When rock salt MgS [Fm-3m] (-3% uniaxial strain along [110]) is calculated with PBEsol on HSE06 bands + SOC, the electron mobility at 300 K (mean over directions) is 143.6 cm²/(V s), the electron mobility at 300 K (along the stress) is 136.9 cm²/(V s), the electron mobility at 300 K (across the stress, on average) is 146.9 cm²/(V s), the hole mobility at 300 K (mean over directions) is 32.75 cm²/(V s), the hole mobility at 300 K (along the stress) is 70.04 cm²/(V s) and the hole mobility at 300 K (across the stress, on average) is 14.11 cm²/(V s).
We ran BLYP+D3(BJ) on Na2LiSb [P6_3mc] and found that its mean electron mass is 0.13 electron masses.
When HfFeSi [Pnma] is calculated with PBEsol, the density is 10.29 g/cm³, the mean distance to the nearest neighbour is 2.436 Å, the lattice constant a is 6.295 Å, the lattice constant b is 3.947 Å and the mean distance from the Fe site to its 12 nearest neighbours is 2.691 Å. When it is measured, a = 6.325 Å (Guinier powder X-ray diffraction, on the paper's own axes).
When PtGeO2 [R-3m] is calculated with PET-OMat-S (machine-learned potential), the volume is 12.7 Å³ per atom.